Calculated properties

## CrSnSe3 (space group R-3, #148)
DFT-HSE06 results
computed direct band gap: 1.42 eV

## CaThBr6 (space group Pmma, #51)
DFT-HSE06 results
computed direct band gap: 3.26 eV

## stannite copper zinc tin sulphide
DFT-HSE06 results
computed direct band gap: 1.19 eV

## thorutite (thorium titanate)
DFT-HSE06 results
computed direct band gap: 4.99 eV
computed band gap in the presence of spin-orbit coupling: 4.65 eV
crystal density: 6.11 g/cm^3
formation energy ΔEcp relative to the most competing phases: -2 meV atom⁻¹
observed: density = 6 g/cm³ (β, brannerite, single crystal, directly measured)

## Ca2Zr3O8 (space group C2/m, #12)
SCAN results
computed direct band gap: 4.40 eV

## Al2SeO6 (space group P42/mnm, #136)
DFT-HSE06 results
computed direct band gap: 3.49 eV
computed band gap in the presence of spin-orbit coupling: 3.50 eV

## Rb2NaCrO3(OH)3 (space group R3, #146), NM calculation
DFT-r2SCAN results
computed direct band gap: 2.20 eV

## SiP2O7 (space group P63/m)
DFT-HSE06 results
computed direct band gap: 8.30 eV

## BaP2 (space group P21/c, #14)
DFT-HSE06 results
computed direct band gap: 1.12 eV
computed band gap in the presence of spin-orbit coupling: 1.12 eV

## Ba3Ga3N5 (space group C2/c, #15)
DFT-HSE06 results
computed direct band gap: 2.59 eV
computed band gap in the presence of spin-orbit coupling: 2.55 eV

## Ba2MgAsP (space group Cmc21, #36)
DFT-HSE06 results
computed direct band gap: 1.80 eV

## GdMnTeO6 (space group C2/c, #15)
DFT-HSE06 results
computed direct band gap: 3.28 eV

## indium oxide hydroxide (space group Pmn21, #31)
DFT-HSE06 results
computed direct band gap: 3.56 eV
computed band gap in the presence of spin-orbit coupling: 3.56 eV
crystal density: 6.12 g/cm^3
formation energy ΔEcp relative to the most competing phases: 6 meV atom⁻¹
observed: optical gap = 3.7 eV (at an unstated temperature, by diffuse reflectance, on a powder), density = 6.25 g/cm³ (X-ray density)

## In5As3Se3 (space group Cm)
DFT-HSE06 results
computed direct band gap: 1.00 eV
computed band gap in the presence of spin-orbit coupling: 0.89 eV

## Rb2PdSe2 (space group Immm)
DFT-HSE06 results
computed direct band gap: 2.44 eV
computed band gap in the presence of spin-orbit coupling: 1.78 eV

## B3 aluminium arsenide
DFT-HSE06 results
computed direct band gap: 2.85 eV
computed band gap in the presence of spin-orbit coupling: 1.99 eV
crystal density: 3.69 g/cm^3
formation energy ΔEcp relative to the most competing phases: -615 meV atom⁻¹
observed: smallest direct gap = 2.9 eV (zinc blende, photoresponse of surface barrier contact), band gap = 2.15 eV (zincblende, 300 K, indirect, excitonic gap, photoluminescence), density = 3.76 g/cm³ (zincblende, calculated from lattice parameter)

## caesium hexafluorouranate(V) (space group R-3, #148)
DFT-HSE06 results
computed direct band gap: 4.33 eV
computed band gap in the presence of spin-orbit coupling: 4.02 eV

## YHTe (space group P-6m2)
DFT-HSE06 results
computed direct band gap: 2.25 eV

## sodium hydrogen phosphoramidate (space group P63, #173)
DFT-HSE06 results
computed direct band gap: 7.06 eV

## CdZn2Te3 (space group Cc, #9)
HSEsol results
computed direct band gap: 1.94 eV
computed band gap in the presence of spin-orbit coupling: 1.63 eV
crystal density: 5.81 g/cm^3
formation energy ΔEcp relative to the most competing phases: 5 meV atom⁻¹

## monoclinic copper germanium sulphide
DFT-r2SCAN results
computed direct band gap: 0.43 eV
observed: band gap = 1.65 eV (powder, 295 K, quantum-efficiency edge)

## Ca3H5Cl (space group Cmcm, #63)
DFT-HSE06 results
computed direct band gap: 3.29 eV

## BiScO4 (space group P2/c, #13)
HSE06+D3 results
computed direct band gap: 2.97 eV
computed band gap in the presence of spin-orbit coupling: 2.97 eV
crystal density: 7.21 g/cm^3
formation energy ΔEcp relative to the most competing phases: 39 meV atom⁻¹

## cadmium phosphorus triselenide (space group R-3, #148)
HSE06+D3 results
computed direct band gap: 2.53 eV
computed band gap in the presence of spin-orbit coupling: 2.28 eV
crystal density: 5.39 g/cm^3
formation energy ΔEcp relative to the most competing phases: -93 meV atom⁻¹
observed: band gap = 2.28 eV (rhombohedral), density = 5.2 g/cm³ (rhombohedral, calculated from X-ray cell)